Q: What does DFT-r2SCAN give for Bi substituting for Si (site 2 of 2) in Pd2Si in P31m (1 in 9)?
A: The a is 6.590 Å, the c-axis length is 3.544 Å, the average of the 9 shortest interatomic distances from the doping site is 2.679 Å and the relative change in mean atomic volume is 4.654 %.

Task: estimate the DFT-r2SCAN result for YAlSc4In2N8 in C2/m.
Answer: CBM effective mass 0.42 m_0

Q: What does DFT-PBEsol give for Si3GeSn2 in Cm, no. 8?
A: The calculated band gap is 0.00 eV.

Task: estimate the DFT-PBEsol result for a Bi-on-Cd substitution in CdHgSSe in R3m, no. 160 (1 in every 7 substituted).
Answer: ΔE_sub 1.53 eV

As measured, InAs (F-43m) has a volume of 27.79 Å³/atom (diffraction).
Q: What does PET-OMAD-S (machine-learned potential) give for wurtzite InAs in P63mc, no. 186?
A: The cell volume per atom is 28.3 Å3/atom.

Task: estimate the DFT-PBE result for an In-on-Ir substitution (site 2 of 2) in RhIr3O8 in Cmmm, no. 65 (1 in every 6 substituted).
Answer: electronic DOS in a window of about ±0.4 eV centered on the Fermi energy 0.485 states/eV per atom

Q: What does DFT (LDA) give for CoMoSi4 in Cmmm, no. 65?
A: The magnetic moment is 0.00 Bohr magnetons per atom.

Q: What does DFT-PBEsol give for a neutral Sb vacancy in La2SbBi in R-3m, no. 166 (supercell size: 28 atoms)?
A: The average outward relaxation of the first-neighbor shell around the defect is 0.063 Å and the maximum host-atom displacement is 0.064 Å.